r2SCAN predicts that hexagonal ZrNbN2 [P-6] has a resistivity from phonons at 300 K (in the basal plane) of 113.3 μΩ cm, a resistivity from phonons at 300 K (along c) of 72.23 μΩ cm, an electron-phonon coupling constant λ of 0.581 and an electrons' mean free path at 300 K of 2.883 nm.
r2SCAN gives hexagonal Ru5Ir [P-62m] a resistivity from phonons at 300 K (in the basal plane) of 9.691 μΩ cm, a resistivity from phonons at 300 K (along c) of 7.054 μΩ cm, an electron-phonon coupling constant λ of 0.496 and an electrons' mean free path at 300 K of 7.569 nm.
r2SCAN gives tetragonal Hf2Zr3Ga [P4/mmm] a resistivity from phonons at 300 K (in the basal plane) of 58.52 μΩ cm, a resistivity from phonons at 300 K (along c) of 101.9 μΩ cm, an electron-phonon coupling constant λ of 1.070 and an electrons' mean free path at 300 K of 1.830 nm.
r2SCAN gives hexagonal BaNi2Cu3 [P6/mmm] a resistivity from phonons at 300 K (in the basal plane) of 18.86 μΩ cm, a resistivity from phonons at 300 K (along c) of 15.34 μΩ cm, an electron-phonon coupling constant λ of 0.242 and an electrons' mean free path at 300 K of 9.647 nm.
r2SCAN predicts that trigonal TiNb3C2P2 [P3m1] has a resistivity from phonons at 300 K (in the basal plane) of 18.28 μΩ cm, a resistivity from phonons at 300 K (along c) of 16.13 μΩ cm, an electron-phonon coupling constant λ of 0.296 and an electrons' mean free path at 300 K of 9.938 nm.
PBEsol predicts that tetragonal LiPdH [P4/mmm] has a resistivity from phonons at 300 K (in the basal plane) of 7.456 μΩ cm, a resistivity from phonons at 300 K (along c) of 6.594 μΩ cm, an electron-phonon coupling constant λ of 0.262 and an electrons' mean free path at 300 K of 21.77 nm.
r2SCAN gives AlZr3 [P63/mmc] a resistivity from phonons at 300 K (in the basal plane) of 82.54 μΩ cm, a resistivity from phonons at 300 K (along c) of 33.53 μΩ cm, an electron-phonon coupling constant λ of 0.494 and an electrons' mean free path at 300 K of 7.214 nm. As measured, AlZr3 (Pm-3m) has a resistivity of 93 μΩ cm (293 K).
PBEsol gives hexagonal WP [P63/mmc] (started as NiAs type) a resistivity from phonons at 300 K (in the basal plane) of 24.13 μΩ cm, a resistivity from phonons at 300 K (along c) of 10.94 μΩ cm, an electron-phonon coupling constant λ of 0.537 and an electrons' mean free path at 300 K of 6.150 nm. When WP (Pnma) is measured, the electron–phonon coupling constant is 0.453 (single crystal, by McMillan's formula, McMillan formula). When WP (orthorhombic MnP-type (B31), Pnma) is measured, the resistivity is 40 μΩ cm (single crystal, 295 K, four-probe resistivity).
PBEsol gives Ag2CuGeS4 [I-4] (on the lattice of Ag2CuSiS4) a resistivity from phonons at 300 K (in the basal plane) of 76.29 μΩ cm, a resistivity from phonons at 300 K (along c) of 89.80 μΩ cm, an electron-phonon coupling constant λ of 0.469 and an electrons' mean free path at 300 K of 3.533 nm.
PBEsol gives tetragonal CoB [I41/amd] a resistivity from phonons at 300 K (in the basal plane) of 37.63 μΩ cm, a resistivity from phonons at 300 K (along c) of 66.59 μΩ cm, an electron-phonon coupling constant λ of 0.383 and an electrons' mean free path at 300 K of 2.887 nm. Measurements on CoB (Pnma) find a resistivity of 76 μΩ cm (298 K).
r2SCAN predicts that HfZrSn [I4mm] (on the lattice of HfNbSn) has a resistivity from phonons at 300 K (in the basal plane) of 45.60 μΩ cm, a resistivity from phonons at 300 K (along c) of 22.89 μΩ cm, an electron-phonon coupling constant λ of 0.204 and an electrons' mean free path at 300 K of 10.81 nm.
PBEsol gives tetragonal LuTiSi [P4/nmm] a resistivity from phonons at 300 K (in the basal plane) of 38.48 μΩ cm, a resistivity from phonons at 300 K (along c) of 100.5 μΩ cm, an electron-phonon coupling constant λ of 0.340 and an electrons' mean free path at 300 K of 3.909 nm.
PBEsol gives YMgB4 [P6/mmm] (1 + 1 superlattice) a resistivity from phonons at 300 K (in the basal plane) of 28.14 μΩ cm, a resistivity from phonons at 300 K (along c) of 42.11 μΩ cm, an electron-phonon coupling constant λ of 0.590 and an electrons' mean free path at 300 K of 5.579 nm.
r2SCAN predicts that tetragonal Hf2Te [I4/mmm] has a resistivity from phonons at 300 K (in the basal plane) of 31.98 μΩ cm, a resistivity from phonons at 300 K (along c) of 25.89 μΩ cm, an electron-phonon coupling constant λ of 0.581 and an electrons' mean free path at 300 K of 4.387 nm.
r2SCAN gives hexagonal YScCTe [P-6m2] (on the lattice of YScCSe) a resistivity from phonons at 300 K (in the basal plane) of 28.52 μΩ cm, an electron-phonon coupling constant λ of 0.168 and an electrons' mean free path at 300 K of 14.19 nm.
PBEsol predicts that rhombohedral Ti6GaC [R-3] (remark: doubtful) has a resistivity from phonons at 300 K (in the basal plane) of 147.3 μΩ cm, a resistivity from phonons at 300 K (along c) of 99.51 μΩ cm, an electron-phonon coupling constant λ of 0.554 and an electrons' mean free path at 300 K of 1.569 nm.
r2SCAN gives tetragonal MgAu5Al [P4/mmm] a resistivity from phonons at 300 K (in the basal plane) of 8.956 μΩ cm, a resistivity from phonons at 300 K (along c) of 7.675 μΩ cm, an electron-phonon coupling constant λ of 0.414 and an electrons' mean free path at 300 K of 12.64 nm.
r2SCAN predicts that tetragonal Nb3W2Al [P4/mmm] has a resistivity from phonons at 300 K (in the basal plane) of 27.34 μΩ cm, a resistivity from phonons at 300 K (along c) of 28.18 μΩ cm, an electron-phonon coupling constant λ of 0.355 and an electrons' mean free path at 300 K of 6.484 nm.
r2SCAN gives rhombohedral AgCuAl2 [R3m] a resistivity from phonons at 300 K (in the basal plane) of 9.711 μΩ cm, a resistivity from phonons at 300 K (along c) of 9.300 μΩ cm, an electron-phonon coupling constant λ of 0.427 and an electrons' mean free path at 300 K of 11.71 nm.
PBEsol predicts that hexagonal CaAu5 [P6/mmm] has a resistivity from phonons at 300 K (in the basal plane) of 16.86 μΩ cm, a resistivity from phonons at 300 K (along c) of 7.298 μΩ cm, an electron-phonon coupling constant λ of 0.363 and an electrons' mean free path at 300 K of 11.62 nm.
PBEsol predicts that PdNiGe [P4/nmm] has a resistivity from phonons at 300 K (in the basal plane) of 11.56 μΩ cm, a resistivity from phonons at 300 K (along c) of 12.45 μΩ cm, an electron-phonon coupling constant λ of 0.119 and an electrons' mean free path at 300 K of 25.31 nm.
r2SCAN predicts that Hf2CoZnGe2 [P3m1] (remark: doubtful) has a resistivity from phonons at 300 K (in the basal plane) of 152.2 μΩ cm, a resistivity from phonons at 300 K (along c) of 281.9 μΩ cm, an electron-phonon coupling constant λ of 1.061 and an electrons' mean free path at 300 K of 1.163 nm.
r2SCAN predicts that tetragonal Cu2NiSn [P4/mmm] has a resistivity from phonons at 300 K (in the basal plane) of 7.939 μΩ cm, a resistivity from phonons at 300 K (along c) of 10.52 μΩ cm, an electron-phonon coupling constant λ of 0.328 and an electrons' mean free path at 300 K of 9.583 nm.
r2SCAN predicts that ZrTiB4 [P6/mmm] (1 + 1 superlattice) (remark: doubtful: two programs disagree under PBEsol) has a resistivity from phonons at 300 K (in the basal plane) of 5.277 μΩ cm, a resistivity from phonons at 300 K (along c) of 7.699 μΩ cm and an electron-phonon coupling constant λ of 0.116.
PBEsol gives tetragonal TiAgZnCd [P4mm] (on the lattice of TiAgZnIn) a resistivity from phonons at 300 K (in the basal plane) of 17.58 μΩ cm, a resistivity from phonons at 300 K (along c) of 23.84 μΩ cm, an electron-phonon coupling constant λ of 0.344 and an electrons' mean free path at 300 K of 5.949 nm.
r2SCAN predicts that rhombohedral Hf2GaC [R3m] has a resistivity from phonons at 300 K (in the basal plane) of 13.95 μΩ cm, a resistivity from phonons at 300 K (along c) of 115.8 μΩ cm, an electron-phonon coupling constant λ of 0.277 and an electrons' mean free path at 300 K of 11.00 nm.
r2SCAN predicts that trigonal Ca3Au2 [P-3m1] has a resistivity from phonons at 300 K (in the basal plane) of 33.04 μΩ cm, a resistivity from phonons at 300 K (along c) of 24.71 μΩ cm, an electron-phonon coupling constant λ of 0.339 and an electrons' mean free path at 300 K of 8.097 nm.
PBEsol predicts that tetragonal ordered W0.375Mo0.625 [P4mm] (on the lattice of Ta3Mo5) has a resistivity from phonons at 300 K (in the basal plane) of 6.898 μΩ cm, a resistivity from phonons at 300 K (along c) of 8.479 μΩ cm, an electron-phonon coupling constant λ of 0.384 and an electrons' mean free path at 300 K of 11.72 nm.
PBEsol predicts that tetragonal PdCu3 [I4/mmm] has a resistivity from phonons at 300 K (in the basal plane) of 2.281 μΩ cm, a resistivity from phonons at 300 K (along c) of 1.923 μΩ cm, an electron-phonon coupling constant λ of 0.098 and an electrons' mean free path at 300 K of 41.38 nm.
r2SCAN predicts that HfPdNi2Ge2 [P4mm] (+3% biaxial strain in the (001) plane, other dimensions held) (remark: doubtful) has a resistivity from phonons at 300 K (in the basal plane) of 87.69 μΩ cm, a resistivity from phonons at 300 K (along c) of 163.5 μΩ cm, an electron-phonon coupling constant λ of 1.216 and an electrons' mean free path at 300 K of 1.330 nm.
PBEsol predicts that trigonal Mo3TiC2Ge2 [P3m1] (on the lattice of Nb3TiC2Ge2) has a resistivity from phonons at 300 K (in the basal plane) of 28.92 μΩ cm, a resistivity from phonons at 300 K (along c) of 58.93 μΩ cm, an electron-phonon coupling constant λ of 0.608 and an electrons' mean free path at 300 K of 4.124 nm.
r2SCAN gives rhombohedral TaMo6 [R-3m] a resistivity from phonons at 300 K (in the basal plane) of 6.329 μΩ cm, a resistivity from phonons at 300 K (along c) of 5.827 μΩ cm, an electron-phonon coupling constant λ of 0.293 and an electrons' mean free path at 300 K of 15.59 nm.